DFT-PBE gives Co3Zn2 in R-3m (moments aligned ferromagnetically) a volume per atom of 12.0 Å³ per atom. DFT (LDA) gives β-Ge3N4 (-0.75% [1-100] uniaxial strain) a calculated minimum direct energy gap of 2.327 eV. DFT-PBEsol predicts that Bi2O3 in P-3m1 has a volume per atom of 15.2 Å³ per atom. In experiments on Bi2O3 (P-421c), the volume is 16.91 Å³/atom (diffraction). MACE-MPA-0 (machine-learned potential) gives SrHfMn2Ga10 in Pmmm a Hill shear modulus of 41.84 GPa and an E_Hill of 102.7 GPa. DFT-r2SCAN gives cubic BaZrO3 (+0.75% [001] uniaxial strain) a crystal density of 6.144 g/cm^3, a mean distance to the closest neighbouring atom of 2.278 angstrom, a minimum distance from Zr to its nearest neighbors of 2.100 angstrom, a longest Zr bond length in the first coordination shell of 2.119 angstrom and a ⟨ε_⊥⟩ of -0.155 %. When unstrained BaZrO3 (cubic, Pm-3m) is measured, the density is 6.26 g/cm³ (theoretical density). optB88-vdW predicts that CoNi6Cu in P4/mmm (+1.6% [001] uniaxial strain, lateral dimensions fixed) has a density of states within about 0.2 eV of the Fermi energy of 1.191 states/eV per atom, a DOS spin polarization near E_F of -71.95 % and a largest single-site spin moment (m_max) of 1.688 Bohr magnetons. DFT (LDA) predicts that Fe2NF in P-4m2 (external pressure of 5 GPa) has a volume per atom of 9.1 Å³ per atom. DFT (LDA) gives MgCd2Zn3Se6 in P31m (+1.2% [1-100] uniaxial strain) a hole effective mass (harmonic mean over directions) of 0.260 m₀, an energy relative to the unstrained structure of 0.611 meV/atom and a stress along the uniaxial loading direction (positive for tension) of 0.683 GPa.